DFT results

hexagonal CsRbPdGe$_2$ (P$\bar{6}$m2) was studied in PET-OMat-S (machine-learned potential), where its atomic volume equals 45.5 Å³ per atom. In experiments on SiS2 (I-42d), the volume is 21.34 Å³/atom (diffraction). Within PBEsol, HP2-SiS$_2$ is found to have an atomic volume of 22.0 Å³ per atom. rhombohedral SrB$_2$PbS$_6$ (R$\bar{3}$) was studied in BLYP, where its atomic volume equals 27.2 Å³ per atom. monoclinic HfZrS$_2$Se$_2$ (C2/m) was studied in optB88-vdW, where its atomic volume equals 24.1 Å³ per atom. Within HSE06, rhombohedral B$_5$NAs$_2$Sb$_2$ (R3m) is found to have an atomic volume of 13.9 Å³ per atom. When unstrained TaCo2 (Fd-3m) is measured, the volume is 12.59 Å³/atom (diffraction). Within EAM (force field), C14 Laves phase TaCo$_2$ (ε$_{biax}$ = -1% in the (0001) plane) is found to have an atomic volume of 12.9 Å³ per atom. tetragonal WRu$_3$CoSi$_5$ (P4mm) (ε$_{biax}$ = -1.2% in the (001) plane) was studied in r2SCAN+rVV10, where its atomic volume equals 12.1 Å³ per atom. rhombohedral Sr$_3$Bi$_2$ (R$\bar{3}$c) was studied in PBEsol, where its atomic volume equals 44.8 Å³ per atom. Within PET-MAD-S 1.6 (machine-learned potential), orthorhombic WAs$_2$ (Cmc2$_1$) ([001] axis strained uniaxially by -1%) is found to have an atomic volume of 17.1 Å³ per atom. In experiments on KPrS2 (R-3m), the volume is 27.77 Å³/atom (302 K, diffraction). rhombohedral KPrS$_2$ (R$\bar{3}$m) was studied in HSE06, where its atomic volume equals 27.9 Å³ per atom. As measured, GeTe (Fm-3m) at ambient pressure has a volume of 27.27 Å³/atom (diffraction). Within vdW-DF, rocksalt GeTe (P = 2 GPa) is found to have an atomic volume of 28.8 Å³ per atom. Within PBEsol, monoclinic Na$_4$GaCl$_5$ (C2/m) (ε$_{biax}$ = -2% in the (001) plane) is found to have an atomic volume of 22.3 Å³ per atom.